DFT results

HSE06 predicts that Ba2Mg2Sb3 (C2/m) (-0.5% [001] uniaxial strain) has a computed minimum vertical band gap of 0.815 eV, a ΔE vs. the undeformed cell of 0.183 meV atom⁻¹ and a σ (uniaxial, tension positive) of -0.320 GPa.
DSH gives SrCa4MgSe6 (C2/m) a computed minimum vertical band gap of 4.053 eV and a median photon energy hν for optical transitions of 7.421 eV.
HSE06 gives PbWO4 (I41/a) (on the lattice of CaWO4) a computed minimum vertical band gap of 3.806 eV. When unstrained PbWO4 (scheelite, I41/a) is measured, the band gap is 3.9 eV.
HSE06 gives HfS3Se3Sn2 (R3) a computed minimum vertical band gap of 1.567 eV.
r2SCAN gives Na3AlF6 (I4/mmm) (at 5 GPa) a computed minimum vertical band gap of 6.330 eV.
HSE06 gives zircon-type LuVO4 (I41/amd) (+0.5% uniaxial strain along [110]) a computed minimum vertical band gap of 4.446 eV. Measurements on unstrained LuVO4 (I41/amd) find a band gap of 3.87 eV (luminescence excitation spectra).
RS-DDH gives Mo2O8PbSr (I-4) (uniaxial [001] strain of +1.6%, laterally clamped) a computed minimum vertical band gap of 5.399 eV.
r2SCAN predicts that Cu2O3S (P21/c) (+0.8% (010) biaxial strain) has a computed minimum vertical band gap of 2.049 eV.
r2SCAN gives AsGa5Sb2Te3 (Pmm2) (at the lattice parameters of Ga5Sb2AsSe3) a computed minimum vertical band gap of 0.448 eV.
DD-RSH-CAM predicts that CaCdHP (P63mc) ((0001) biaxial strain, ε∥ = +2%, ε⊥ = 0) has a computed minimum vertical band gap of 2.061 eV.
HLE16 predicts that B8 beryllium selenide (under an applied pressure of 8 GPa) has a computed minimum vertical band gap of 3.043 eV. Experimentally, BeSe (zincblende, F-43m) at ambient pressure has a smallest direct gap of 5.5 eV (direct gap at zone centre).
PBEsol predicts that AlCuSTe (I212121) has a computed minimum vertical band gap of 0.715 eV.